Formula & Space group & Case & Functional & Remark & Result & measured \\
\hline
SO2 & Aea2, no. 41 & - & r²SCAN+rVV10 & - & volume per atom 16.5 A^3/atom & volume 18.45 Å³/atom (143 K, diffraction) \\
CsRbK2Sr4Bi4 & I4mm & - & WC & - & harmonic mean of the directional hole effective masses 0.728 m0; median photon energy hν for optical transitions 2.863 eV & - \\
MgPd4Zn2Ga & Cmmm, no. 65 & at 4 GPa & r2SCAN & - & longest Zn bond length in the first coordination shell 3.027 angstrom; volume strain ε_V -2.509 % & - \\
Sb2Te3 & R-3m, no. 166 & +0.75% biaxial strain in the (10-10) plane & r²SCAN+D3(BJ) & - & c-axis lattice parameter 59.35 angstrom; calculated density 6.567 g/cm^3; average nearest-neighbour interatomic distance 3.015 angstrom; d_min(Sb–first shell) 2.972 angstrom; longest Sb bond length in the first coordination shell 3.195 angstrom; (10-10) out-of-plane strain -0.735 % & unstrained Sb2Te3 (rhombohedral, R-3m): density 6.5 g/cm³ \\
Mg6BiSbN & F-43m, no. 216 & +2% biaxial strain in the (001) plane & LDA & - & DOS within ~0.2 eV of E_F 0.355 states/eV per atom & - \\
Ge2Te3 & P1, no. 1 & on the lattice of Sn2Te3 & HSE06 & - & theoretical minimum direct band gap 1.023 eV & - \\
Gd3In5O12 & Ia-3d, no. 230 & - & HSE06 & - & net magnetization 1.05 μB per atom & - \\
HfCu4Cd & F-43m, no. 216 & - & HSE06 & - & min. optical phonon freq. at Γ (imag. as negative) 108.4 cm^-1 & - \\
Al5P2AsSb2 & P1, no. 1 & - & TPSS & doubtful: it includes the strain energy of another functional's geometry & energy relative to the ordered Imm2 structure -10.03 meV per atom & - \\
SnCl3Br & Pmn21 & - & MACE-MPA-0+D3(BJ) (machine-learned potential) & - & volume per atom 35.1 A^3/atom & - \\
Fe2Pt2Ni3 & Cmmm, no. 65 & -0.5% uniaxial strain along [100] & EAM (force field) & - & volume per atom 11.7 A^3/atom & - \\
La2Hf2SiO9 & C2/m & - & PBEsol & - & formation energy per atom -3.48 eV/atom & - \\
MnP-type MoAs & Pnma, no. 62 & +6.75% shear strain between [001] and [010] & rMS-RPBEl & - & theoretical E_gap 0.00 eV & - \\
CoPtAl2 & P1, no. 1 & - & BEEF-vdW & doubtful: it includes the strain energy of another functional's geometry & formation energy per atom -0.69 eV/atom & - \\
C10H12N2O8S2 & P-1, no. 2 & - & HSE06+D3 & - & theoretical E_gap 5.15 eV & - \\
YAgSSe & P21, no. 4 & at 6 GPa & PBEsol & - & harmonic mean of the directional hole effective masses 0.414 m0 & - \\